With MACE-MPA-0 (machine-learned potential), we obtain for Ag2ZnSiSSe3 [Cm, #8] (remark: without LO-TO splitting) a highest Γ-point phonon frequency of 428 cm^-1.
With LAK, we obtain for GeSe2 [I-42d, #122] (+0.8% biaxial strain in the (001) plane) a volume per atom of 29 Å3/atom.
Calculations on HfSnTe4 [P-3m1, #164] (at 8 GPa) with r²SCAN+rVV10 yield a DOS near EF (about ±0.4 eV) of 0.334 states/eV per atom.
Calculations on GeSnC [P-3m1, #164] with LDA yield a DOS near EF (about ±0.2 eV) of 0.142 states/eV per atom.
Calculations on AlSe2 [P1, #1] (on the lattice of GaSe2) with HSE06 yield a Debye temperature from elastic constants of 195.5 K.
With r2SCAN, we obtain for ZrTaSi [I4/mmm, #139] a ΔEf of -0.8 eV atom⁻¹.
Calculations on LuGaO3 [Imma, #74] with LDA yield a ΔEf of -3.0 eV atom⁻¹.
With r²SCAN+SOC, we obtain for Nb3Ta2W3 [Immm, #71] a DOS near EF (about ±0.2 eV) of 0.830 states/eV per atom.
Calculations on In2Al4P5Sb [P3m1, #156] with r2SCAN yield a CBM effective mass of 0.37 m_e.
With PBEsol, we obtain for LiBa2CuAs2 [P-6m2] a ΔEf of -0.9 eV atom⁻¹.
With MACE-MPA-0 (machine-learned potential), we obtain for Mn2FeSi [P4/mmm, #123] a ΔEf of -0.3 eV atom⁻¹.
Calculations on WNi4Al3 [I4/mmm, #139] (+1% uniaxial strain along [001]) with r2SCAN yield a theoretical band-gap energy of 0.0 eV.
With PBEsol, we obtain for La2Ni2O5 [Pbam, #55] a volume per atom of 12 Å3/atom.
Calculations on Be6CdHgSe8 [F-43m] (on the lattice of Be6CdHgS8) with TPSSh yield a theoretical band-gap energy of 2.8 eV.
With PET-OMat-S (machine-learned potential), we obtain for Hf2TiW3C2 [P3m1, #156] a lowest zone-center optical phonon frequency (negative if imaginary) of 21.13 cm^-1.
Calculations on SrCaS2O8 [R-3, #148] (-1.6% uniaxial strain along [0001]) with PET-OMat-S+D3(BJ) (machine-learned potential) yield a volume per atom of 13 Å3/atom.
With HSE06, we obtain for ZrNbAg12Sb2 [I4/mmm, #139] a ΔEf of 0.2 eV atom⁻¹.
With HSE06, we obtain for stannite Cu2HgSiTe4 [I-42m] (at 3 GPa) a theoretical min. direct gap of 1.003 eV.
Calculations on V2Co3Ni [C2] with PBEsol yield an a of 4.260 Å, a unit-cell parameter b of 7.557 Å, a c-axis lattice parameter of 4.268 Å, a mass density of 8.585 g/cm³, a mean distance to the closest neighbouring atom of 2.463 Å and a conventional-cell β of 108.2 °.
Calculations on La2Pd4Ga3Si [P-4m2, #115] with MS-PBEl yield a volume per atom of 19 Å3/atom.
Experimentally, MnPt (P4/mmm) has a volume of 13.79 Å³/atom (diffraction). With PBEsol, we obtain for MnPt [Amm2] (remark: not the ground state) a volume per atom of 14 Å3/atom.
Calculations on MoReGaC [P-3m1, #164] with HSE06 yield a DOS near EF (about ±0.2 eV) of 0.536 states/eV per atom, a polycrystalline shear modulus in the Voigt-Reuss-Hill approximation of 41.24 GPa, a Young's modulus E in the Hill approximation of 115.9 GPa, an elastic stiffness constant C11 of 213.7 GPa, an elastic stiffness constant C12 of 176.7 GPa and an elastic stiffness constant C13 of 196.2 GPa.
Calculations on Pb4GeS2Se3 [R-3m, #166] with PBEsol yield a ΔEf of -0.5 eV atom⁻¹.
Calculations on Sr2CaIrSe6 [P2_1/c, #14] with r2SCAN yield a theoretical band-gap energy of 0.0 eV.
Calculations on Rb3CoH6 [Fm-3m, #225] with HSEsol yield a CBM effective mass of 0.69 m_e.
With LAK, we obtain for NbCo2Pt [Fm-3m, #225] a DOS near EF (about ±0.2 eV) of 0.679 states/eV per atom, a mean Fermi velocity ⟨vF⟩ of 3.944 10⁵ m/s, a spin polarisation near the Fermi level of -3.02 % and a maximum spin magnetic moment on a single atom of 2.040 μ_B.
Measurements on Ba2CoMoO6 (Fm-3m) find a volume of 13.22 Å³/atom (diffraction). Calculations on Ba2CoMoO6 [Fm-3m, #225] with r2SCAN yield a volume per atom of 13 Å3/atom.
With r²SCAN+D3(BJ), we obtain for C4H5BrClN3 [P-1, #2] (at 1.5 GPa) (remark: doubtful) an orientationally averaged effective hole mass (harmonic average) of 1.388 m_e.
Calculations on BaP2O4H4 [Ccce, #68] (+0.5% uniaxial strain along [001]) with r²SCAN+D3(BJ) yield a theoretical min. direct gap of 5.702 eV.
Calculations on Sc5Ga3N8 [Cmm2] with PET-OMat-S (machine-learned potential) yield a lowest zone-center optical phonon frequency (negative if imaginary) of 86.03 cm^-1.
With r2SCAN, we obtain for RbBrF2 [R-3m, #166] (on the lattice of CsBrF2) an elastic stiffness constant C33 of 10.64 GPa, an elastic stiffness constant C44 of 0.56 GPa and a Poisson's ratio (Hill) of 0.350.
With PBEsol, we obtain for CrNi6Sb [P4/mmm, #123] (-1.6% uniaxial strain along [110]) an a of 3.574 Å, a c-axis lattice parameter of 7.203 Å, a mass density of 9.494 g/cm³, a mean distance to the closest neighbouring atom of 2.470 Å, a shortest Sb–X distance (X in the first shell) of 2.505 Å and a first-shell Sb bond distance (max.) of 2.617 Å.